First-principles data

When Ni2ZnGa [P4/mmm, tetragonal] is calculated with DFT (PBEsol) (remark: without LO-TO splitting), the highest-frequency Γ mode without LO–TO splitting is 234 cm-1.
We ran PET-OMat-S (machine-learned potential) on the (110) surface of PtNi5 [Pmmm] (4.2 Å film) and found that its surface energy is 1.84 J m-2.
We ran optB88-vdW on Ga substituting for Sn in Cu2ZnSnSe4 [I-42m] (1 in 4) (remark: doubtful: it includes the strain energy of another functional's geometry) and found that its energy of substitution is -0.62 eV.
We ran DFT (PBE) on a neutral vacancy on the nickel sublattice (V_Ni) (site 2 of 2) in MgNiO2 [C2/m, monoclinic] (24-atom supercell) (remark: doubtful) and found that its M_tot per cell is 4 μB and its maximum site-projected spin moment is 1.462 μB.
We ran vdW-DF on CSi3 [P-4m2] and found that its electronic density of states near the Fermi level (within about 0.4 eV) is 0.098 states/eV per atom.
When B20 PtAl is calculated with DFT (PBE), the a-axis length is 4.914 Å, the mass per unit volume is 12.43 g cm⁻³, the mean NN distance is 2.622 Å and the minimum interatomic distance is 2.622 Å. As measured, it has a = 4.863 Å (FeSi type, powder XRD with LaB6 standard) and a density of 12.8 g/cm³ (X-ray).
When a (10-10) slab of TaW2N3 [P-62m, hexagonal] (17.3 Å thick layer) is calculated with DFT (PBEsol), the electronic density of states near the Fermi level (within about 0.2 eV) is 0.476 states/eV per atom.
When the (110) surface of chalcopyrite MgSiP2 [I-42d] (8.1 Å film) is calculated with HSE06@PBE, the theoretical direct gap Eg,dir is 1.841 eV. In the lab, bulk MgSiP2 (chalcopyrite, I-42d) shows a band gap of 2.03 eV (298 K, pseudodirect, E perpendicular to c, photoconductivity).
When a (10-10) slab of 4H-silicon carbide (5.4 Å slab, dangling bonds saturated with H) is calculated with PW91, the CBM depth below vacuum is 1.97 eV.
When a neutral Te vacancy (next to 4 Cd) in MgCd2SeTe2 [P3m1] (24-atom cell) is calculated with DFT (PBE), the avg. 1NN radial relaxation around the defect (+ outward, − inward) is -0.096 Å and the displacement d_max of the most displaced host atom is 1.160 Å.
When a neutral vacancy on the nitrogen sublattice (V_N) (site 4 of 6) in Sc3In2AlN6 [P3m1, trigonal] (36-atom cell, μi = μi(pure element)) is calculated with PET-OMat-S (machine-learned potential), the formation enthalpy is 3.25 eV.
We ran DFT-LDA on CsRbIn2Br3F3 [R3m] and found that its hole effective mass mh* harmonically averaged over directions is 1.253 mₑ.